Simulation summary

DFT-LDA run on As₃PS₆ (space group Pm) finished: harmonic mean of the directional hole effective masses = 0.535 m_e
DFT (PBEsol) run on Ba₂SrPbSe₄ (space group P2/m), under biaxial strain of +2.25% in the (001) plane, other dimensions fixed finished: ε_s = 26.7
HISS run on AuNiSb2 (space group P-3m1) finished: density of states N(E) averaged over approximately E_F ± 0.2 eV = 0.318 states/eV per atom, average electron speed at the Fermi level = 9.008 10⁵ m/s
DFT (PBEsol) run on CsCl-type TiRu, -3% uniaxial strain parallel to [111] (remark: without LO-TO splitting) finished: highest Γ-point phonon frequency = 252 cm^-1
r2SCAN+D3(BJ) run on K₂AlTlTe₄ (space group I4̄2m) finished: formation energy = -0.81 eV per atom
PET-OMat-S (machine-learned potential) run on WN (space group Pnma) finished: relative energy E_rel (reference: Cm structure) = 152.9 meV per atom
r2SCAN meta-GGA run on SrCu₂O₃ (space group Cmmm) finished: unit cell dimension a = 3.934 Å, b-axis length = 11.46 Å, cell parameter along the c axis = 3.511 Å, crystal density = 5.512 g/cm^3, mean nearest-neighbour distance = 2.009 Å, average distance from Sr to its 8 nearest neighbors = 2.631 Å; vs experimental value: a = 3.931, b = 11.563, c = 3.493 Å (powder, diffraction, on the paper's own axes)
DFT (PBEsol) run on Ru₂AgCu₃ (space group Amm2) finished: density of states N(E) averaged over approximately E_F ± 0.2 eV = 1.213 states/eV per atom, Voigt–Reuss–Hill shear modulus = 52.40 GPa, E_VRH = 144.4 GPa, Poisson's ratio ν_H in the Hill approximation = 0.378, longitudinal wave speed c_L in a polycrystal = 5.043 km/s, v_t (polycrystal) = 2.231 km/s
r2SCAN meta-GGA run on PdNi₃Si₄ (space group Amm2), biaxially strained by +1% in the (100) plane finished: electron-phonon coupling parameter = 0.303, electron mean free path at 300 K = 11.35 nm
PET-MAD-S 1.6 (machine-learned potential) run on La₆MoO₁₂ (space group R3̄), at a pressure of 2 GPa finished: average volume per atom = 15.7 Å^3/atom
DFT (PBEsol) run on K₆B₂As₃P (space group P1) finished: harmonic mean of the directional hole effective masses = 1.018 m_e, Voigt–Reuss–Hill shear modulus = 7.80 GPa, E_VRH = 20.54 GPa, maximum phonon frequency at Γ (simulation cell) = 1048 cm^-1, K₃BP₂–K₃BAs₂ mixing energy (C2/c endmembers as reference) = 0.276 meV per atom, Poisson's ratio ν_H in the Hill approximation = 0.316
r2SCAN50 run on MgCd4SeTe4 (space group R3m) finished: calculated smallest valence-to-conduction band gap at the same k-point = 3.655 eV
r2SCAN meta-GGA run on Sr₃AgPd₂Zn₃Ga₃ (space group Cm) finished: formation energy = -0.47 eV per atom
Stillinger-Weber (force field) run on ordered Hg₀.₂₅Zn₀.₇₅Se₀.₅Te₀.₅ (space group P3m1), +1.5% uniaxial strain parallel to [112̄0] finished: average volume per atom = 26.7 Å^3/atom
DFT (PBEsol) run on Pb₂Ge₃ (space group C2/m) (remark: without LO-TO splitting) finished: highest Γ-point phonon frequency = 248 cm^-1
CHGNet 0.3.0 (machine-learned potential) run on Zr₂Se (space group P6₃/mmc) (remark: without LO-TO splitting) finished: highest Γ-point phonon frequency = 210 cm^-1